Calculated properties

## orthorhombic B2 La1 Os2 (1 1 0) [Fddd, no. 70]
r2SCAN+rVV10 results
γ_surf: 2.13 J m⁻²

## tetragonal Si2 Tc1 Ti2 (2 1 1) [P4/mbm, no. 127]
r2SCAN results
γ_surf: 2.06 J m⁻²

## hexagonal Co5 Eu1 (10-10) [P6/mmm, no. 191]
RPBE results
nitrogen adsorption energy calculated with the RPBE functional: -0.69 eV

## monoclinic Al2 As2 Ni15 Zn12 [P2/m, no. 10]
r2SCAN results
calculated density: 8.36 g/cm³
signed distance to the hull of all other phases (positive above): 37 meV per atom
cohesive energy (E_coh): 3.51 eV atom⁻¹
D(EF): 0.49 per eV per atom

## rhombohedral Ga2 Sb1 Y2 [R-3m, no. 166], spin-restricted
r2SCAN results
formation energy: -0.98 eV atom⁻¹

## trirutile Fe2TeO6
r2SCAN+rVV10 results
atomic volume: 10.7 Å^3/atom
experiment: volume 10.71 Å³/atom (diffraction)

## rhombohedral Cs12 F16 Hf1 Si1 Te2 [R-3m, no. 166]
r2SCAN+rVV10 results
formation energy: -3.00 eV atom⁻¹

## tetragonal Al6 Be1 Hg1 Ir7 Rh1 [P4/nmm, no. 129]
r2SCAN results
calculated density: 13.86 g/cm³
signed distance to the hull of all other phases (positive above): 68 meV per atom
cohesive energy (E_coh): 5.89 eV atom⁻¹
D(EF): 0.19 per eV per atom

## Hf2Pb2C [R-3m]
vdW-DF-cx results
calculated density: 12.75 g/cm³
signed distance to the hull of all other phases (positive above): 98 meV per atom
D(EF): 0.50 per eV per atom

## orthorhombic Cd1 Sc1 Te4 Y1 (2 1 1) [Imma, no. 74]
r2SCAN+rVV10 results
γ_surf: 0.58 J m⁻²

## tetragonal La2 Pb1 S4 [I-42d, no. 122]
r2SCAN+rVV10 results
atomic volume: 24.1 Å^3/atom

## Pm5Si3 [I4/mcm]
r2SCAN results
calculated density: 6.45 g/cm³
signed distance to the hull of all other phases (positive above): 2 meV per atom
D(EF): 0.84 per eV per atom

## CaGeO3 [R-3c]
r2SCAN results
formation energy: -2.46 eV atom⁻¹
experiment: CaGeO3 (P-1): formation enthalpy -1280 kJ/mol (298 K, thermochemical tables)

## triclinic K2 O7 Sn3 [P-1, no. 2]
HSE06 results
theoretical lowest direct bandgap: 4.10 eV

## Mg8WO4(SO4)7 [Cm]
r2SCAN0 results
net magnetization: 0.00 Bohr magnetons per atom

## tetragonal Hf1 O4 Sr2 [P42/ncm, no. 138]
r2SCAN results
optical dielectric constant calculated with r2SCAN: 3.76

## Sr3Nd8Ni8Sb8Te3 [Imm2]
r2SCAN+rVV10 results
formation energy: -1.12 eV atom⁻¹

## Sc2Co3Ga [P63/mmc]
PBEsol results
calculated density: 6.86 g/cm³
signed distance to the hull of all other phases (positive above): -13 meV per atom
D(EF): 0.89 per eV per atom

## cubic O6 Se2 Sn1 [Pa-3, no. 205]
HSE06 results
theoretical lowest direct bandgap: 4.78 eV

## rhombohedral Br6 Mg2 Ru1 [R-3, no. 148]
HSE06 results
theoretical electronic band gap: 3.33 eV

## orthorhombic Au1 Ga1 (0 1 1) [Pnma, no. 62], slab: large
r2SCAN results
DFT-r2SCAN adsorption energy of atomic hydrogen: -0.10 eV
E_ads of CO (r2SCAN): -0.24 eV
E_ads(H) − E_ads(CO) (r²SCAN): 0.14 eV

## tetragonal Ge1 Li2 Se4 Zn1 [I-4, no. 82]
r2SCAN+rVV10 results
calculated density: 4.23 g/cm³
signed distance to the hull of all other phases (positive above): -20 meV per atom
cohesive energy (E_coh): 3.37 eV atom⁻¹
experiment: Ge1 Li2 Se4 Zn1 (monoclinic, Pc): density 4.193 g/cm³ (calculated from X-ray cell)

## tetragonal N1 Sn1 Ta2 Zr1 [P4/nmm, no. 129]
r2SCAN results
calculated density: 11.64 g/cm³
signed distance to the hull of all other phases (positive above): 153 meV per atom
cohesive energy (E_coh): 6.60 eV atom⁻¹
D(EF): 0.35 per eV per atom

## rhombohedral Al1 As1 Se1 Zn1 [R3m, no. 160]
HSE06+D3 results
formation energy: -0.69 eV atom⁻¹

## SrZn5 [P6/mmm], (21-30) surface
r2SCAN results
γ_surf: 0.98 J m⁻²

## HfZrSi [P4/mbm]
r2SCAN results
formation energy: -0.81 eV atom⁻¹

## Mo3OsPt2 [P21/m]
r2SCAN results
calculated density: 16.03 g/cm³
signed distance to the hull of all other phases (positive above): -29 meV per atom
cohesive energy (E_coh): 6.31 eV atom⁻¹
D(EF): 0.54 per eV per atom

## rhombohedral Ga4 O16 Ti7 (10-17) [R-3m, no. 166]
r2SCAN results
γ_surf: 0.69 J m⁻²

## tetragonal Hf5 Pd16 Sc1 Si7 [I4mm, no. 107], C at an interstitial site (C_i)
LDA results
Eb of one added C atom: 1.56 eV
relaxation volume of one C interstitial: -0.3 Å³
change in total magnetic moment of the cell on adding one C atom: 0.00 μB

## orthorhombic Br6 Sn1 V2 [P2221, no. 17]
r2SCAN results
largest atom-resolved magnetic moment: 2.50 μB
saturation magnetization: 0.00 T
E(lowest non-FM order) − E(FM): -93 meV per magnetic atom

## monoclinic Mg1 Nb2 O10 Pb2 [P21, no. 4]
r2SCAN results
net magnetization: 0.00 Bohr magnetons per atom

## K2Sc9Te10 [P-3m1]
r2SCAN+rVV10 results
exfoliation energy (E_exf): 31.6 meV/Å²
exfoliation energy excluding the vdW contribution: 26.3 meV/Å²